compound & symmetry & case & theory & result & experimental value \\
\hline
Pd5P2 & C2/c & - & r2SCAN meta-GGA & density ρ 9.46 g/cm^3; energy relative to competing phases 16 meV/atom; E_coh per atom 4.39 eV atom⁻¹; density of states at the Fermi level 0.28 per eV per atom & - \\
Ba3FeMoO7 & I4mm & - & r2SCAN+U & frequency of the lowest-lying optic mode at the zone centre 12 1/cm & - \\
Li2MgTiO4 & I-4m2 & - & r2SCAN+rVV10 & calculated minimum direct band gap 2.34 eV & - \\
Ag2GeTeS2 & Imm2 & - & TASK & excess of the minimum direct energy gap over Eg (DFT, TASK functional) 0.00 eV & - \\
ScPt2In2 & P-3m1 & - & r2SCAN meta-GGA & heat of formation -0.91 eV atom⁻¹ & - \\
PdAg7 & Fm-3m & - & r2SCAN meta-GGA & atomic volume 16.9 Å³/atom & - \\
SrSi4O9 (02-21) surface & P321 & - & r2SCAN meta-GGA & surface formation energy 1.33 J m-2 & - \\
KBa2O (011) surface & Cmme & - & r2SCAN+rVV10 & electron work function 2.45 eV & - \\
Ta3Te2 & I4/mmm & gap: HSE06 & r2SCAN+rVV10, with independent particles & layer thickness d (OD = 3, λ = 193 nm) 40 nm; real part of the film's complex refractive index at 193 nm 1.63; film k at 193 nm 2.69 & - \\
wurtz-kesterite Ag2ZnSiS4 & - & - & G0W0 with spin-orbit coupling & calculated VBM–CBM gap 3.09 eV & optical gap = 3.28 eV (at an unstated temperature, by diffuse reflectance spectroscopy) \\
BeGeP2 & I-42d & - & r2SCAN meta-GGA & clamped-ion permittivity ε∞ computed with the r2SCAN functional 9.59 & - \\
Al2GeTe & I-42d & temperature: 300, mass of: Ge, mass: 28.1 & Boltzmann equation in r2SCAN+rVV10, with Ge's mass set to 28.1 & off-diagonal share of the phonon thermal conductivity at 300 K from r2SCAN Boltzmann transport with one atomic species assigned a different mass 0.64 %; r2SCAN BTE 4ph share of heat-carrying phonon scattering at T = 300 K with mass substitution on one element 8.1 %; mean free path above which phonons carry half of the heat at 300 K (Boltzmann transport equation, r²SCAN, altered mass for one element) 195.5 nm; r2SCAN phonon thermal conductivity in the a direction at 300 K from Boltzmann transport theory with one element's mass artificially altered 16.64 W/mK; κL along b at 300 K (r2SCAN, phonon BTE, modified mass for one element) 16.64 W/mK; lattice thermal conductivity along the c axis at 300 K (BTE, r2SCAN, one element's mass modified) 14.74 W/mK & - \\
KCdAs & P4/nmm & - & r2SCAN meta-GGA & electron-phonon coupling strength calculated with r2SCAN at a hole concentration of 0.1 per atom 0.15; logarithmic average frequency of the Eliashberg function α²F(ω) from r2SCAN with 0.1 doped holes per atom 11.1 meV; superconducting Tc from an anisotropic r2SCAN calculation at a hole concentration of 0.1 per atom 0.0 K; SC transition temperature (r2SCAN, hole-doped, 0.1 h⁺/atom) 0.0 K & - \\
Cu2InBSe4 & I-4 & - & r2SCAN meta-GGA & density ρ 5.73 g/cm^3; energy relative to competing phases 51 meV/atom; E_coh per atom 3.66 eV atom⁻¹ & - \\
Zr3CuO & Cmcm & - & r2SCAN meta-GGA & density ρ 7.14 g/cm^3; energy relative to competing phases 8 meV/atom; E_coh per atom 6.04 eV atom⁻¹; density of states at the Fermi level 0.74 per eV per atom & - \\
CaIrSi3 & I4mm & - & r2SCAN meta-GGA & shear modulus 47 GPa; Young's modulus (Y) 124 GPa & - \\